DFT results

crystal; space group; case; theory; remark; result; experiment
iron platinum boride (FePtB); Fmmm; keeping the FeCoB lattice; DFT-PBE; -; "mean distance to the nearest neighbour 2.131 Å; mean distance from the Pt site to its 15 nearest neighbours 2.476 Å"; -
intermetallic AuNiAl₄; Cccm; -; DFT-PBEsol; -; calculated band gap 0.00 eV; -
phenacite-type germanium nitride; -; -; DFT-PBEsol; doubtful; energy relative to the Fd-3m structure -58.25 meV/atom; -
zirconium silicate; F4̄3m; -; DFT-PBE; -; "Poisson's ratio (Hill average) 0.409; longitudinal speed of sound in a polycrystal 7.758 km/s; transverse speed of sound in a polycrystal 3.043 km/s; elastic Debye temperature 356.8 K"; "ZrSiO4 (I41/amd): Debye temperature = 718 K (single crystal, from elastic constants, mean sound speed from measured single-crystal elastic constants); ZrSiO4 (phase not stated): Poisson's ratio = 0.25 (298 K); ZrSiO4 (zircon, metamict): longitudinal speed of sound = 8.308 km/s (single crystal, 298 K, metamict (radiation-damaged), Hill average from single-crystal elastic constants, ultrasonic pulse), transverse speed of sound = 4.479 km/s (single crystal, 298 K, metamict (radiation-damaged), Hill average from single-crystal elastic constants, ultrasonic pulse)"
ordered Al₀.₅Ga₀.₅As; Ima2; -; PW91; doubtful: it includes the strain energy of another functional's geometry; formation energy -0.43 eV per atom; -
H₂CdGeO₄; Pm; -; HSE06@PBE; -; calculated band gap 3.07 eV; -
Ba₂CuO₂Br; R3̄m; -; DFT-PBEsol; without LO-TO splitting; highest zone-center phonon 646 cm⁻¹; -
ordered In₀.₅Ga₀.₅N; P4̄m2; +0.5% (001) biaxial strain; PBE+D4; -; lowest optical phonon at the zone centre (negative if imaginary) 145.1 cm⁻¹; -
potassium lithium niobium oxide (KLiNb₂O₆); R32; at a pressure of 16 GPa; DFT-PBEsol; -; volume 10.8 Å³ per atom; -
TiVO3; R3c; -2.4% biaxial strain in the (11-20) plane, other dimensions held; DFT-PBE; -; "mean distance to the nearest neighbour 1.969 Å; shortest distance from O to its first shell of neighbours 1.964 Å; longest distance from O to its first shell of neighbours 2.087 Å"; -
SnGeO4; Cmmm; +4.5% uniaxial strain along [100]; DFT (LDA); without LO-TO splitting; highest zone-center phonon 768 cm⁻¹; -
Cu2O; Pn-3m; +4.5% shear strain between [001] and [110]; PBE+D3(BJ); -; calculated smallest direct gap 0.458 eV; unstrained Cu2O (Pn-3m): band gap = 2.2 eV (0 K)
tetragonal lead titanate; -; -; PBE0; -; calculated band gap 3.60 eV; -
vanadium platinum palladium silicide (VPtPd₂Si₄); Pm; -; BLYP; -; volume 16.0 Å³ per atom; -
MgCdZn3O5; R3m; -; SevenNet-l3i5+D3(BJ) (machine-learned potential); -; "shear modulus (Hill average) 31.27 GPa; Young's modulus (Hill average) 86.68 GPa; elastic constant C11 179.3 GPa; elastic constant C12 99.15 GPa; elastic constant C13 91.11 GPa; elastic constant C33 224.8 GPa"; -
vanadium rhenium telluride (VReTe₄); P6̄m2; at a pressure of 3 GPa; DFT-PBE; -; "spin polarisation near the Fermi level -25.14 %; largest spin moment on one atom 1.025 μB"; -
lithium niobium tantalum oxide (Li₂NbTaO₆); R3; -; DFT-PBE; -; calculated smallest direct gap 4.114 eV; -
intermetallic NiRh₂; Immm; -; DFT-PBEsol; -; formation energy 0.03 eV per atom; -
Mg2InGa3O8; R-3m; -; mBJ; -; electron effective mass 0.38 electron masses; -
Ruddlesden-Popper Sr₂HfO₄; I4/mmm; (100) biaxial strain, ε∥ = +1.6%, ε⊥ = 0; DFT-PBE; -; "mean distance to the nearest neighbour 2.197 Å; shortest distance from Sr to its first shell of neighbours 2.469 Å; longest distance from Sr to its first shell of neighbours 2.469 Å"; -
Mo4S5Se3; Cm; -1.2% biaxial strain in the (100) plane; vdW-DF2; -; calculated band gap 0.82 eV; -
Zr2CN; Pmmn; -; DFT (LDA); -; volume 12.1 Å³ per atom; -
O3I; -; sheet; DFT-r2SCAN; -; ionization energy 8.51 eV; -
ordered CaGa₀.₅In₀.₅; Amm2; -; PET-OMAD-S (machine-learned potential); -; lowest optical phonon at the zone centre (negative if imaginary) 84.42 cm⁻¹; -